Calculated properties

Calculations on a sheet of Bi4SeTe5 (+3.6% uniaxial strain in its plane, at right angles to a shortest lattice vector) with HSE06@PBE yield a theoretical band-gap energy of 1.00 eV. Experimentally, Mg0.25Zn0.75O (alloy, P63mc) has a band gap of 3.83 eV (film, optical absorption). Calculations on ordered Mg0.25Zn0.75O in P3m1 (uniaxial strain ε = -3% along [0001]) with GW (G0W0 from PBE) yield a theoretical band-gap energy of 2.62 eV. With PBE, we obtain for Al5InN6 in P2/m a theoretical band-gap energy of 3.25 eV. With BLYP, we obtain for Mo3N4Ti in P2/m (in the unit cell of HfMo3N4) a theoretical band-gap energy of 0.00 eV. With optB88-vdW, we obtain for LiLu4S8Sc in F-43m a theoretical band-gap energy of 1.92 eV. Calculations on ordered SnS0.5Se1.5 in C2/m (+2% (100) biaxial strain) with HSE06@PBE yield a theoretical band-gap energy of 0.92 eV. Calculations on Mn2O6TiZr in R3 (+2.4% (0001) biaxial strain) with LDA+U (remark: not the ground state) yield a theoretical band-gap energy of 1.58 eV. Calculations on AsGa2In3P4 in R3m (uniaxial strain ε = -1.5% along [0001]) with PBE yield a theoretical band-gap energy of 0.38 eV.